Calculated properties

Compound & Space group & System & Method & Remark & Calculated energy gap [eV] & observed \\
\hline
MoSSe & - & 2D slab, +2% in-plane biaxial strain & PBE0@PBE & - & 2.56 & - \\
KAg2PS4 & I-42m & - & HSE06@PBE & - & 2.35 & band gap = 2.92 eV (powder, optical absorption edge) \\
Y2AlBN4 & Pm & - & GW (G0W0 from PBE) & - & 1.03 & - \\
BaSrHf2O6 & P4/mmm & P4/mmm-ordered, unlike-pair fraction 33% & r2SCAN0 & - & 6.21 & - \\
KCoO2 & I-4 & -0.75% biaxial strain in the (001) plane & PBEsol+U & - & 1.16 & - \\
Au5Ag6In3 & P3m1 & - & PBE & - & 0.00 & - \\
Y2ScAlN4 & R3m & - & HSE03 & - & 0.99 & - \\
InGaPSb & P3m1 & - & rSCAN & doubtful: the gap is so narrow that the bands may be crossed or inverted & 0.12 & - \\